First-principles data

## YSiGe in P-6m2, P-6m2 order with 33% unlike pairs
r2SCAN results
volumetric mass density: 5.140 g/cm3
mean nearest-neighbour distance: 2.668 Å
length of lattice vector a: 4.237 Å
length of lattice vector c: 23.64 Å

## cubic HfAu3NaTe4 in P-43m, no. 215, biaxially strained by +2.4% in the (001) plane
r2SCANh results
calculated minimum direct band gap: 1.553 eV

## Au2CdGeS3Te in Cm
r2SCAN results
V/N: 25 Å^3/atom

## FePt6Ag in I4/mmm
EAM (force field) results
Debye temperature from elastic wave velocities: 275.2 K

## monoclinic AlSI in P21/m, no. 11
r2SCAN+D3(BJ) results
volumetric mass density: 3.398 g/cm3
mean nearest-neighbour distance: 2.359 Å
length of lattice vector a: 4.988 Å
lattice constant b: 3.831 Å
length of lattice vector c: 9.514 Å
interaxial angle β in the conventional cell: 91.05 degrees

## hexagonal NbZrP2 in P-6m2, no. 187, 5 GPa
PBEsol results
DOS within ~0.2 eV of EF: 0.614 states/eV per atom
average vF: 3.657 10⁵ m/s

## hexagonal Ga4MgSr in P-6m2, no. 187
PET-OMat-S (machine-learned potential) results
minimum optical phonon frequency ω_min at the Γ point (imaginary modes negative): 50.46 cm^-1

## tetragonal Pd3V2 in I4/mmm, no. 139, +3% [110] uniaxial strain
PET-MAD-S 1.6 (machine-learned potential) results
energy relative to the unstrained structure: 5.954 meV per atom
longitudinal stress in uniaxial tension (+) or compression (−): 4.561 GPa

## trigonal PbSr5S6 in P-31m, no. 162
r2SCAN0 results
calculated minimum direct band gap: 4.445 eV

## monoclinic Al4GaBP6 in Cm, no. 8, +1% [010] uniaxial strain
PBEsol results
V/N: 19 Å^3/atom

## NiAs-type AlP in P63/mmc, no. 194
MN15-L results
DOS within ~0.2 eV of EF: 0.080 states/eV per atom

## trigonal CrWSi4C6 in P3m1, no. 156, biaxially strained by +1.6% in the (0001) plane
PBEsol results
V/N: 11 Å^3/atom

## orthorhombic Mg3BeTeS3 in Amm2, no. 38
PET-OMAD-S+D3(BJ) (machine-learned potential) results
heat of formation: -1.2 eV per atom

## cubic PdIrTi6 in Pm-3, no. 200
SevenNet-l3i5 (machine-learned potential) results
bulk elastic modulus: 161 GPa

## cinnabar (HgS) in P3221, no. 154, 2 GPa
DD-r2SCANH results
calculated minimum direct band gap: 2.164 eV
measured: HgS (cinnabar (alpha), P3121) at ambient pressure: band gap = 2.1 eV (direct)

## cubic VKCs2F6 in Fm-3m, no. 225
PBEsol results
V/N: 18 Å^3/atom
measured: volume = 18.51 Å³/atom (diffraction)

## tetragonal CdCu2O4 in I41/a, no. 88, biaxially strained by +3% in the (001) plane
MACE-MPA-0 (machine-learned potential) results
energy relative to the unstrained structure: 9.882 meV per atom
mean in-plane normal stress in the tension-positive convention: 4.309 GPa

## tetragonal Pt7Hf in I4/mmm, no. 139
v2-sregTM results
DOS within ~0.2 eV of EF: 0.878 states/eV per atom

## rhombohedral Sb4Al3P6As in R3m, no. 160
MS-PBEl results
calculated band gap: 0.0 eV

## orthorhombic ordered Cd0.4Mg0.6S0.6Se0.4 in Imm2, no. 44, biaxially strained by +0.8% in the (010) plane
BEEF-vdW results
electron band mass: 0.20 m_e

## tetragonal AgInSe2 in P-421m, no. 113
r2SCAN results
heat of formation: -0.4 eV per atom
measured: AgInSe2 (I-42d): formation enthalpy = -241.8 kJ/mol, or -0.6265 eV/atom

## NbMo3CN3 in P3m1, +2.4% biaxial strain in the (0001) plane
LAK results
DOS within ~0.2 eV of EF: 0.327 states/eV per atom

## Nb7Mo in I4/mmm
LDA (VWN) results
DOS within ~0.2 eV of EF: 1.273 states/eV per atom

## orthorhombic GaZr in Cmcm, no. 63, at the lattice parameters of ZrSi
HSE06 results
calculated band gap: 0.0 eV